Simulation summary

When the (100) surface plane of As2 Ba1 Ir1 Ni1 in I-4m2 (10.0 Å film) is calculated with GGA-PBEsol, the work function is 3.56 eV. We ran HSE06 hybrid DFT on the (100) surface plane of Nb1 Ni2 Si2 in I4/mmm (3.6 Å film) and found that its work function is 4.45 eV. When the (110) surface plane of La2 Mg1 in P4/mmm (7.9 Å film) is calculated with HSE06 hybrid DFT, the work function is 3.07 eV. We ran r2SCAN meta-GGA on the (100) surface plane of Ag2 Ba1 In2 in P4/nmm (9.5 Å film) (remark: doubtful: the cells may differ in a second way, such as a distortion that only some of them made, so their differences needn't come from the stated change) and found that its work function is 3.48 eV. When the (11-20) surface plane of Co1 Ni3 Pt1 in R3m (6.4 Å film) is calculated with GGA-PBEsol, the work function is 4.80 eV. When the (010) surface plane of Ga1 Ni4 Ta1 in C2/m (7.8 Å film) is calculated with HSEsol, the work function is 4.69 eV. We ran HSEsol on the (10-11) surface plane of AlB2-type magnesium diboride (12.7 Å film) and found that its work function is 3.48 eV. When a (001) film of Au6Cu5In (about 13 Å thick ({110} on the underlying cubic axes), with Ni for the outermost Au) is calculated with r2SCAN meta-GGA, the work function is 4.78 eV. When the (10-10) surface of AuIn in P63/mmc (3.7 Å film) is calculated with DFT-LDA, the work function is 4.19 eV. When the (110) surface plane of Ge3 Si3 V1 W2 in I4mm (9.1 Å film) is calculated with HSE06 hybrid DFT, the work function is 4.30 eV. We ran WC on the (110) surface plane of Mg1 Nb1 Pt2 in P4/mmm (10.1 Å film) and found that its work function is 4.45 eV. We ran optPBE-vdW on the (10-10) surface of Y6RuGa2 in P-62m (6.7 Å film) and found that its work function is 3.24 eV. We ran r2SCAN meta-GGA on the (10-11) surface plane of Co2 Cu2 Ni1 in R-3m (8.5 Å film) and found that its work function is 4.50 eV. When the (010) surface plane of orthorhombic Ti3Sn (10.4 Å film) is calculated with r2SCAN+D3(BJ), the work function is 4.01 eV. When the (11-20) surface plane of Ga1 N2 P1 Zr4 in P-6m2 (6.6 Å film) is calculated with HSE06 hybrid DFT, the work function is 2.99 eV. When a two-dimensional (2D) nanosheet of Mo1 Re1 Se4 in Pmmn (4 layers) is calculated with rev-vdW-DF2, the work function is 4.45 eV. We ran GGA-PBEsol on the (11-20) surface plane of Na2 Se4 Ta1 V1 in P-6m2 (3.5 Å film) and found that its work function is 4.07 eV. When the Ge_Sb defect (site 2 of 4) in a sheet of In2 Sb4 Se4 Te5 (1 in 8) is calculated with HSE06 hybrid DFT (remark: doubtful: the cells may differ in a second way, such as a distortion that only some of them made, so their differences needn't come from the stated change), the work function is 5.26 eV. We ran AM05 on the (11-20) surface plane of rhombohedral LaNiO3 (5.4 Å film) and found that its work function is 5.11 eV. When the (100) surface plane of Ag2 Se1 Te2 in C2/m (10.4 Å film) is calculated with HSE06 hybrid DFT, the work function is 5.25 eV. When the (010) surface plane of Ru1 Ta5 in Cmmm (20.5 Å film) is calculated with DFT-LDA, the work function is 4.57 eV. We ran rev-vdW-DF2 on the (101) surface of TiW2 in I4/mmm (11.9 Å film) and found that its work function is 4.16 eV. We ran optB86b-vdW on the (100) surface plane of Al3 Nb2 in C2/m (10.4 Å film) and found that its work function is 4.24 eV. We ran HISS on the (10-10) surface plane of Co1 Ni1 P4 W2 in P-3m1 (8.6 Å film) and found that its work function is 5.22 eV. We ran HSE06 hybrid DFT on the (11-20) surface plane of Gd2 Tl1 in P6_3/mmc (5.4 Å film) and found that its work function is 3.25 eV. When the Bi_Se defect in a sheet of Ag1 P2 Sc1 Se6 (1 in 18) is calculated with HSE06 hybrid DFT (remark: doubtful), the work function is 5.07 eV. When the (11-20) surface plane of C1 N3 Nb3 Ti1 in R3m (7.7 Å film) is calculated with HSE06 hybrid DFT, the work function is 3.45 eV. We ran HSEsol on the (110) surface plane of Ge4 Mo1 W1 in P4/mmm (11.7 Å film) and found that its work function is 4.32 eV. We ran GGA-PBEsol on a (100) surface slab of As2 La1 Zn1 (about 8 Å thick (on the ordered crystal's own axes), with Ag for the outermost Zn) and found that its work function is 3.72 eV. When a sheet of Ni5GaSe2 is calculated with SCAN+rVV10, the work function is 4.90 eV. When a two-dimensional (2D) nanosheet of aluminum selenide in P3m1 (2 layers) is calculated with r2SCAN+D3(BJ) (remark: doubtful), the work function is 6.84 eV. Experimentally, Al (fcc, Fm-3m) has a work function of 4.28 eV ((110) face). We ran optB86b-vdW on the (110) surface plane of aluminum in I4/mmm (22.0 Å film) and found that its work function is 4.42 eV.